Q: What does DD-RSH-CAM with spin-orbit coupling give for Cu2ZnSiSeS3 [No. 8]?
A: The computed lowest direct band-to-band transition energy minus band gap in DD-RSH-CAM is 0.00 eV.

Task: estimate the HSE06 result for chalcopyrite CuInS2.
Answer: computed min. direct gap 1.22 eV and computed energy gap including spin-orbit interaction 1.21 eV
Experiment gives CuInS2 (I-42d) a band gap of 1.5 eV (optical absorption and thermoreflectance) and a band gap of 1.53 eV (chalcopyrite, single crystal, 300 K, spectroscopic ellipsometry).

Task: estimate the r2SCAN+rVV10 result for Cs2AgTaTe4 [Fddd].
Answer: aa component of the lattice thermal conductivity tensor at 300 K (BTE with r2SCAN force constants) 0.68 W/mK, κL along b at 300 K (r2SCAN, phonon BTE) 0.38 W/mK, r2SCAN BTE lattice thermal conductivity along c at 300 K 0.24 W/mK, phonon mean free path at 50% cumulative lattice thermal conductivity at 300 K (BTE, r2SCAN) 14.3 nm, directionally averaged lattice thermal conductivity κl at 300 K for a monoisotopic composition (Peierls–Boltzmann equation, r2SCAN) 0.43 W/mK and 4-phonon to total scattering rate ratio for heat-carrying modes (phonon BTE, r2SCAN, 300 K) 15.0 %

Q: What does Ziman's formula (on r2SCAN's electron-phonon coupling, with PBEsol's spin-orbit correction) give for TaMo8 [No. 139] (spin-orbit: if heavy)?
A: The temperature coefficient of the phonon-limited resistivity at 300 K (r2SCAN, with any spin-orbit correction) is 0.380 % per K.

Q: What does r2SCAN, for the best-conducting or the mean polarisation give for Mg2CoZn3 [R-3m] (remark: above a zero of ε1 at 1.19 eV that is too damped to count)?
A: The energy of the lowest-lying plasmon mode for the most conducting or the mean polarization is 13.07 eV.

Q: What does r2SCAN+U give for CrVMoO7 [No. 2]?
A: The volumetric mass density is 3.70 g/cm3 and the ΔE vs. competing phases is 5 meV per atom.

Q: What does vdW-DF3-opt2 give for Ta2Sn [No. 139]?
A: The magnetic moment per atom is 0.00 μB per atom.

Task: estimate the HSE06 result for Sr3La4O9 [No. 9].
Answer: E_form -3.18 eV atom⁻¹